First-principles data

MgZr2 (C2/m, No. 12)
functional: mBEEF
atomic volume: 23.2 Å³/atom

CdCs2La2Te6Zn (Amm2, No. 38)
functional: DFT-r2SCAN
theoretical band gap Eg: 2.07 eV

GaIn2N6Sc3 (P3m1, No. 156), +3.38% [1-100]/[0001] shear strain
functional: LC-ωPBE
theoretical band gap Eg: 7.28 eV

CsYTe2 (P-3m1)
functional: PET-OMat-S (machine-learned potential)
lowest zone-centre optic mode frequency (negative when imaginary): 42.85 cm-1
lattice thermal conductivity (κxx + κyy + κzz)/3 at 300 K: 1.423 W m-1 K-1
phonon thermal conductivity κph in the plane normal to c at 300 K: 1.652 W m-1 K-1
lattice thermal conductivity κL along c at 300 K: 0.964 W m-1 K-1
direction-averaged lattice contribution to the thermal conductivity at 300 K with every element isotopically pure: 1.427 W m-1 K-1

Pt3Ru (I4/mmm, No. 139), using the RuIr3 cell parameters
functional: DFT-PBEsol
product of resistivity and electron mean free path in the ab plane: 4.735 10⁻¹⁶ Ω m²
out-of-plane (c-axis) ρλ product: 8.085 10⁻¹⁶ Ω m²

Al3Co2Nb (P4/mmm, No. 123)
functional: DFT-HSE06
theoretical band gap Eg: 0.00 eV

Ac4BrClN2O2 (C222, No. 21)
functional: DFT (LDA)
remark: doubtful: the cell and its end members may not have kept one structure
ΔH_mix relative to Ac2NOBr (I-4m2) and Ac2NOCl (I-4m2): 1.561 meV atom⁻¹

TaB (Cmcm), +1.5% shear strain between [100] and [010]
functional: DFT-HSE06
lowest zone-centre optic mode frequency (negative when imaginary): 165.4 cm-1

Ir3Ru (I4/mmm, No. 139)
functional: WC
theoretical band gap Eg: 0.00 eV

AgCu5Pt2 (P4/mmm, No. 123)
functional: DFT-HSE06
remark: doubtful: it includes the strain energy of another functional's geometry
formation energy from the elements: -0.12 eV atom⁻¹

PbTe2Zn (P-4m2, No. 115)
functional: LAK
remark: doubtful: it includes the strain energy of another functional's geometry
formation energy from the elements: -0.41 eV atom⁻¹

Ag2BiBr4Cl2Na (P1, No. 1)
functional: DFT-HSE06
theoretical band gap Eg: 3.47 eV

GaInSe4Zn (I-4, No. 82)
functional: WC
mh* (harmonic average over directions): 0.227 m₀
ΔH_mix relative to ZnIn2Se4 (I-42m) and ZnGa2Se4 (I-42m): -1.445 meV atom⁻¹

I6In2RbSc (R3, No. 146)
functional: HISS+SOC
theoretical band gap Eg: 2.84 eV

Cu2GaInSe4 (I-4, No. 82), uniaxially strained by -1% along [110]
functional: SevenNet-0 (machine-learned potential)
atomic volume: 23.9 Å³/atom

NbW3 (Fm-3m, No. 225)
functional: DFT (LDA)
lowest zone-centre optic mode frequency (negative when imaginary): 173.4 cm-1

Ag2HgSe4Sn (I-42m, No. 121)
functional: DFT-PBEsol
GH: 13.39 GPa
polycrystalline Young's modulus (Hill): 37.09 GPa
c11: 63.29 GPa
c12: 48.40 GPa
c13: 48.67 GPa
c33: 63.90 GPa

GaPbV4 (P4/mmm, No. 123)
functional: DFT-HSE06
atomic volume: 14.9 Å³/atom

Ag2Te4TiZn (I-4, No. 82)
functional: DFT-r2SCAN
lowest zone-centre optic mode frequency (negative when imaginary): 31.09 cm-1

AlAs5Ga2In2 (I-4m2, No. 119), -1.6% (001) biaxial strain
functional: r2SCANh+SOC
theoretical band gap Eg: 1.21 eV

GeS2Sr (R-3m, No. 166)
functional: TASK
average electron effective mass: 0.36 m₀

Ga2STe4 (C2/m, No. 12)
functional: r2SCAN+D3(BJ)
mh* (harmonic average over directions): 0.281 m₀
maximum zone-centre phonon frequency ω_max of the modelled cell: 258.9 cm-1

LiNaO4SiSr (I-4, No. 82), -1% (001) biaxial strain
functional: DFT-r2SCAN
remark: without LO-TO splitting
highest phonon wavenumber at q = 0 (without LO–TO splitting): 883 cm-1

CuIn3Sb2Te2 (P-4m2, No. 115)
functional: DFT-r2SCAN
unit-cell parameter a: 4.543 angstrom
unit-cell parameter c: 12.71 angstrom
density: 5.740 g cm⁻³
average nearest-neighbor distance ⟨dNN⟩: 2.741 angstrom

MgCdO2 (I-42d)
functional: MGGAC
average electron effective mass: 0.28 m₀

In3AlSb2As2 (C2), at 1 GPa
functional: DFT-HSE06
theoretical band gap Eg: 0.88 eV

α-molybdenum ditelluride
functional: HSE12s
theoretical smallest direct gap: 1.290 eV
experiment: smallest direct gap 1.06 eV (spectroscopic ellipsometry)

CdF6SrZn (P312, No. 149), +2% (0001) biaxial strain, out-of-plane dimension fixed
functional: DFT-r2SCAN
static εr: 7.5

Ba2FeHfO6 (Fm-3m, No. 225)
functional: DFT (LDA)
remark: doubtful: it includes the strain energy of another functional's geometry
formation energy from the elements: -2.97 eV atom⁻¹

LuAP (P2_1/m, No. 11)
functional: SCAN
remark: doubtful: it includes the strain energy of another functional's geometry
formation energy from the elements: -3.63 eV atom⁻¹

BaZrF6 (Cmme), -1.5% biaxial strain in the (001) plane
functional: DFT-r2SCAN
strain-induced change in total energy: 2.649 meV atom⁻¹
mean in-plane stress σ∥ (positive = tensile): -1.839 GPa

Br4S4TiZr (C2, No. 5)
functional: rev-vdW-DF2
atomic volume: 25.3 Å³/atom